Calculated properties

formula; symmetry; system; functional; result; measured
beta-tin Si; -; substitutional In, site fraction 1/48; r2SCAN meta-GGA; "lattice constant a 4.800 Å; lattice constant c 2.700 Å; mean distance from the doped site to its 6 nearest neighbours 2.809 Å; change in volume per atom 1.821 %"; -
CaAl2Si2; P-3m1; -; DFT (PBEsol); "lattice constant a 4.135 Å; lattice constant c 6.987 Å"; a = 4.137, c = 7.131 Å (trigonal CaAl2Si2-type, 298 K, single crystal X-ray diffraction)
ordered Hf0.5Ti0.5Si2; No. 38; -; DFT (PBE); "lattice constant a 3.617 Å; lattice constant b 3.612 Å; lattice constant c 14.13 Å; density 6.093 g/cm³; mean distance to the nearest neighbour 2.537 Å; shortest distance between two atoms 2.408 Å"; -
TaC; -; (001) film, about 11 Å thick; DFT (PBE); "lattice constant a 3.164 Å; mean distance to the nearest neighbour 2.187 Å; height between the outermost atoms 9.096 Å"; -
TiPdCdZn; Pmm2; Al substituting for Zn, 25% Al; DFT (PBEsol); "lattice constant a 3.014 Å; lattice constant b 4.560 Å; lattice constant c 4.688 Å; mean distance from the doped site to its 12 nearest neighbours 2.834 Å; change in volume per atom 0.760 %"; -
PtSe2; -; sheet; r2SCAN meta-GGA; "lattice constant a 3.704 Å; height between the outermost atoms 2.637 Å"; -
BaNb2O6Ta; No. 38; -; DFT-LDA; "lattice constant a 2.928 Å; lattice constant b 11.77 Å; lattice constant c 7.298 Å"; -
CGe3Ru4; No. 146; -; DFT (PBE); "lattice constant a 7.070 Å; lattice constant c 7.709 Å"; -
ordered Sn0.5Ge0.5O2; No. 65; Al replacing Ge, site fraction 1/4; DFT (PBE); "lattice constant a 6.538 Å; lattice constant b 6.631 Å; lattice constant c 3.084 Å; mean distance from the doped site to its 6 nearest neighbours 1.950 Å; change in volume per atom -0.112 %"; -
La7Ni3; No. 186; Pd replacing Ni, doped with 16.7% palladium; DFT (PBE); "lattice constant a 10.15 Å; lattice constant c 6.505 Å; mean distance from the doped site to its 6 nearest neighbours 3.029 Å; change in volume per atom 1.383 %"; -
ordered Sc0.5Al0.5N; No. 166; -; DFT (PBEsol); "lattice constant a 3.023 Å; lattice constant c 29.54 Å; density 4.260 g/cm³; mean distance to the nearest neighbour 2.120 Å; shortest distance between two atoms 2.077 Å"; -
KNb2O6Sc; No. 123; -; r2SCAN meta-GGA; "lattice constant a 3.995 Å; lattice constant c 7.883 Å; density 4.829 g/cm³; mean distance to the nearest neighbour 2.133 Å; mean distance from Sc to its 12 nearest neighbours 2.716 Å"; -